First-principles data

We ran r²SCAN+rVV10 on chalcocyanite (CuSO4) and found that its volume per atom is 11.1 Å³/atom. In experiments on it, the volume is 11.36 Å³/atom (diffraction).

When Ta7B2C6 (P-3m1) is calculated with r2SCAN, the volume per atom is 10.7 Å³/atom.

When Ba2NiPtO6 (P-3m1) is calculated with r²SCAN+U, the volume per atom is 14.3 Å³/atom.

When Mg2Hf (P-3m1) is calculated with r2SCAN, the volume per atom is 22.0 Å³/atom.

When Nb16N17 (I-4m2) is calculated with PBEsol, the volume per atom is 10.6 Å³/atom.

When Cu4TiS4 (P-43m) is calculated with r²SCAN+rVV10, the volume per atom is 17.0 Å³/atom.

We ran HSE06 on Ba3Cu2ScInO5Te2 (I4mm) and found that its volume per atom is 18.9 Å³/atom.

When Sc2HfTiOs4 (I4/mmm) is calculated with r2SCAN, the volume per atom is 16.1 Å³/atom.